Ca$_3$N$_4$ [C2/m, No. 12] by HSE06 => calculated minimum direct band gap 0.45 eV
rutile-type ZrO$_2$ by HSE06 => calculated minimum direct band gap 5.28 eV, calculated E$_g$ (with SOC) 5.24 eV, density 5.35 g/cm3, E$_{compound}$ − E$_{competing}$ phases 51 meV/atom [experiment: ZrO2 (P21/c): band gap 5.5 eV; ZrO2 (monoclinic, P21/c): smallest direct gap 5.3 eV (electron energy loss spectroscopy), density 5.83 g/cm³ (theoretical (fully dense))]
TlCa$_2$VRe$_2$O$_{12}$ [C2/c, No. 15] by r2SCAN => calculated minimum direct band gap 1.78 eV
CoTiTa$_3$O$_{10}$ [P4$_2$nm, No. 102] by r2SCAN => calculated minimum direct band gap 0.50 eV
wurtzite-derived orthorhombic ZnSnN$_2$ [Pna2$_1$, No. 33] by r2SCAN => calculated minimum direct band gap 0.53 eV
RaSi2O5 [Pnma] by HSE06 => calculated minimum direct band gap 6.45 eV, calculated E$_g$ (with SOC) 6.27 eV, density 4.71 g/cm3, E$_{compound}$ − E$_{competing}$ phases -7 meV/atom
Ba$_3$SbBO$_3$ [P6$_3$/mmc, No. 194] by HSEsol => calculated minimum direct band gap 2.34 eV, calculated E$_g$ (with SOC) 2.19 eV, density 5.14 g/cm3, E$_{compound}$ − E$_{competing}$ phases -44 meV/atom
SrZn$_{15}$SeS$_{15}$ [Pmc2$_1$, No. 26] by r2SCANh => calculated minimum direct band gap 3.24 eV, density 4.11 g/cm3, E$_{compound}$ − E$_{competing}$ phases 27 meV/atom
Hf$_2$O$_3$Se [P2$_1$/c, No. 14] by HSE06 => calculated minimum direct band gap 2.69 eV
LiSr$_4$AgAs$_2$Se$_2$ [Pmmn, No. 59] by HSE06 => calculated minimum direct band gap 1.52 eV, calculated E$_g$ (with SOC) 1.44 eV, density 4.75 g/cm3, E$_{compound}$ − E$_{competing}$ phases 4 meV/atom
LaWN3 [R3c] by HSE06 => calculated minimum direct band gap 2.31 eV, calculated E$_g$ (with SOC) 1.99 eV, density 9.44 g/cm3, E$_{compound}$ − E$_{competing}$ phases -56 meV/atom [experiment: smallest direct gap 2.2 eV (powder), band gap 1.2 eV (powder)]
MgCdZn3O5 [P21/c] by HSE06 => calculated minimum direct band gap 2.60 eV, density 5.18 g/cm3, E$_{compound}$ − E$_{competing}$ phases 49 meV/atom
K$_2$TeSe$_2$ [Cmc2$_1$, No. 36] by HSE06 => calculated minimum direct band gap 1.47 eV, calculated E$_g$ (with SOC) 1.22 eV
Ba2Pb2ZnO7 [P-421m] by HSE06 => calculated minimum direct band gap 2.55 eV
GaAlO$_3$ [R$\bar{3}$, No. 148] by HSE06 => calculated minimum direct band gap 6.22 eV, calculated E$_g$ (with SOC) 6.08 eV, density 5.32 g/cm3, E$_{compound}$ − E$_{competing}$ phases 19 meV/atom [experiment: GaAlO3 (alloy, R-3c): band gap 6.45 eV (film, XPS energy-loss onset)]
Ca$_3$Al$_2$O$_6$ [I4/mmm, No. 139] by HSE06 => calculated minimum direct band gap 4.40 eV
MgAl$_2$O$_4$ [Pnma, No. 62] by HSE06 => calculated minimum direct band gap 6.62 eV
CsLi$_2$AlAs$_2$ [Ibam, No. 72] by HSE06 => calculated minimum direct band gap 2.13 eV, calculated E$_g$ (with SOC) 2.05 eV
AlCrS3 [Cmc21] by HSE06 => calculated minimum direct band gap 2.45 eV
AlRhF$_6$ [P2$_1$/c, No. 14] by HSE06 => calculated minimum direct band gap 3.59 eV
CaCdO$_2$ [Fd$\bar{3}$m, No. 227] by HSE06 => calculated minimum direct band gap 3.94 eV, calculated E$_g$ (with SOC) 3.41 eV, density 5.74 g/cm3, E$_{compound}$ − E$_{competing}$ phases 4 meV/atom [experiment: Cd0.5Ca0.5O (alloy, Fm-3m): optical gap 2.83 eV]
ReBr$_3$ [P2$_1$/m, No. 11] by HSE06 => calculated minimum direct band gap 1.53 eV, calculated E$_g$ (with SOC) 1.51 eV
Sr$_2$ZnGaAsO$_3$ [P4/nmm, No. 129] by HSE06 => calculated minimum direct band gap 0.95 eV, calculated E$_g$ (with SOC) 0.84 eV
Sr$_7$Mg$_2$Sb$_2$Te$_6$ [P$\bar{3}$m1, No. 164] by HSE06 => calculated minimum direct band gap 2.51 eV, calculated E$_g$ (with SOC) 1.67 eV